Task: estimate the DD-r²SCANH result for CdGeN$_2$ (space group I$\bar{4}$2d, tetragonal).
Answer: calculated smallest direct gap 2.141 eV

Task: estimate the DD-r²SCANH result for CaN$_2$Cl$_2$ (space group C2/m, monoclinic) (+1.6% (001) biaxial strain).
Answer: calculated smallest direct gap 10.09 eV

Task: estimate the evGW@r²SCAN result for CsCl-type SrTe (space group Pm-3m).
Answer: calculated smallest direct gap 1.693 eV
As measured, SrTe (Fm-3m) has a smallest direct gap of 3.6 eV (optical spectroscopy).

Q: What does DSH give for BeZn$_2$Se$_3$ (space group Imm2, orthorhombic)?
A: The calculated smallest direct gap is 3.637 eV.

Q: What does rVV10 give for Sn$_3$O$_4$ (space group P2$_1$/c, monoclinic) (+1.2% (100) biaxial strain)?
A: The calculated smallest direct gap is 2.372 eV.

Q: What does HSE06 give for BaAu2GeSe4 (space group I222) (on the lattice of BaAu2SiSe4)?
A: The calculated smallest direct gap is 1.231 eV.

Task: estimate the HISS+SOC result for K$_2$SrSnTe$_4$ (space group I$\bar{4}$2m, tetragonal) (under uniaxial strain of -1.5% in the [100] direction).
Answer: calculated smallest direct gap 1.862 eV

Task: estimate the DSH result for Sr$_2$P$_2$O$_7$ (space group C2/m, monoclinic).
Answer: calculated smallest direct gap 9.562 eV